Simulation summary

Within DFT-r2SCAN, YRhH6 in R-3m, no. 166 is found to have a calculated smallest direct gap of 2.403 eV.
AgCuSc2Se4 in I-4, no. 82 (4 GPa) was studied in DFT (LDA), where its calculated smallest direct gap equals 1.519 eV.
Within DFT-HSE06, stannite Cu2HgGeTe4 in I-42m, no. 121 (lattice parameters set to Cu2HgSiTe4 values) is found to have a calculated smallest direct gap of 0.448 eV.
Within HSE12, LaCuS2 in R-3m, no. 166 is found to have a calculated smallest direct gap of 4.039 eV.
Within HISS, Al3BN2P2 in P-4m2, no. 115 is found to have a calculated smallest direct gap of 1.588 eV.
AlScGe2O7 in C2, no. 5 was studied in DFT-HSE06, where its calculated smallest direct gap equals 5.974 eV.
Sr2HfSe4 in I4/mmm (on the lattice of Ba2HfSe4) was studied in DFT-r2SCAN, where its calculated smallest direct gap equals 1.077 eV.
Within DFT-HSE06, LiLu2TaO6 in P21/c (on the lattice of LiLa2TaO6) is found to have a calculated smallest direct gap of 5.568 eV.
CdZn4S3Te2 in R3m, no. 160 (biaxial ε∥ = -0.75%, (11-20) plane) was studied in DFT-r2SCAN, where its calculated smallest direct gap equals 0.823 eV.
Within B3LYP, monoclinic WO3 in P21/c, no. 14 is found to have a calculated smallest direct gap of 3.024 eV. In experiments on it, the smallest direct gap is 3.5 eV (direct optical gap, photoelectrochemical).
KTe in Pbam, no. 55 (biaxial ε∥ = -1.6%, (001) plane) was studied in LDA (VWN), where its calculated smallest direct gap equals 0.813 eV.
Within DD-RSH-CAM, AgHgPO4 in Pc is found to have a calculated smallest direct gap of 4.654 eV.
Ti3GeO8 in Pmmm (on the lattice of Sn3GeO8) was studied in DFT-HSE06, where its calculated smallest direct gap equals 2.414 eV.
Within DFT-HSE06, Ga2S2Te in I41md, no. 109 (uniaxial [100] strain of +1.5%) is found to have a calculated smallest direct gap of 3.111 eV.
Within DFT-HSE06, Cu2ZnGeS2Se2 in Fmm2 is found to have a calculated smallest direct gap of 1.147 eV. When Cu2ZnGeS2Se2 (alloy, I-4) is measured, the band gap is 1.69 eV (film, external quantum efficiency edge).
Within DFT-HSE06, scheelite-type YVO4 is found to have a calculated smallest direct gap of 4.377 eV. Experiment gives YVO4 (I41/amd) a band gap of 3.8 eV.
Within B3LYP, ZrSi2C3 in Imm2, no. 44 (biaxial ε∥ = -3.6%, (100) plane) (remark: doubtful) is found to have a calculated smallest direct gap of 1.433 eV.
Within OFR2, Ga2Al3PSb4 in R3m, no. 160 is found to have a calculated smallest direct gap of 0.195 eV.
Hf4Pt3NiGe4 in R3m, no. 160 was studied in r²SCAN0, where its calculated smallest direct gap equals 2.559 eV.
Ta2O5 in C2/m (-1% biaxial strain in the (100) plane) was studied in HISS+SOC, where its calculated smallest direct gap equals 5.681 eV. Measurements on unstrained Ta2O5 (Amm2) find a band gap of 4.0 eV (powder, diffuse reflectance).
Within SOGGA, Cd2Zn2SeTe3 in Cm, no. 8 is found to have a calculated smallest direct gap of 0.496 eV.
CaZn3SeTe3 in R3m (+0.8% biaxial strain in the (0001) plane) was studied in r²SCAN+D3(BJ)-ATM, where its calculated smallest direct gap equals 1.787 eV.
Within HSEsol, KBeSb in P-6m2, no. 187 is found to have a calculated smallest direct gap of 1.719 eV and a hole mass (harmonic mean over directions) of 0.301 m_e.
Within WC, wurtzite BeSe (under +3% shear between [1-100] and [11-20]) is found to have a calculated smallest direct gap of 3.760 eV. When unstrained BeSe (zincblende, F-43m) is measured, the smallest direct gap is 5.5 eV (direct gap at zone centre).
Within M06-SX, In3AlP4 in Pmm2, no. 25 is found to have a calculated smallest direct gap of 1.989 eV. Measurements on In3AlP4 (alloy, P63mc) find a band gap of 2.05 eV (nanostructure, 300 K, cathodoluminescence).
Within DFT-HSE06, Sc2InGaN4 in P3m1, no. 156 (uniaxial [0001] strain of +1.6%) is found to have a calculated smallest direct gap of 2.418 eV.
Within PBE0-1/3, Cd4Zn2STe5 in P3m1 is found to have a calculated smallest direct gap of 2.208 eV.
Within PBE0-1/3, CaGe4O9 in C2, no. 5 (biaxial ε∥ = -0.5%, (010) plane) is found to have a calculated smallest direct gap of 6.814 eV.
Within HSE06+D3(BJ), HfPt2S2Se4 in C2/m, no. 12 is found to have a calculated smallest direct gap of 1.377 eV, a hole mass (harmonic mean over directions) of 0.425 m_e, a shear modulus (Hill average) of 29.33 GPa, a Young's modulus (Hill average) of 73.43 GPa and a Poisson's ratio (Hill average) of 0.252.
ZnCd4SSe4 in Imm2, no. 44 (under +3% shear between [100] and [010]) was studied in DFT-HSE06, where its calculated smallest direct gap equals 1.597 eV, its energy relative to the unstrained cell equals 0.862 meV/atom and its shear stress equals 0.341 GPa.
Within DFT-HSE06, Lu2Al2GaN5 in R-3m (-1.2% uniaxial strain along [1-100]) is found to have a calculated smallest direct gap of 3.094 eV.
MgSn2S2Se in Immm, no. 71 (lattice parameters set to MgPb2S2Se values) was studied in DFT (LDA) (remark: doubtful: the gap is so narrow that the bands may be crossed or inverted), where its calculated smallest direct gap equals 0.823 eV.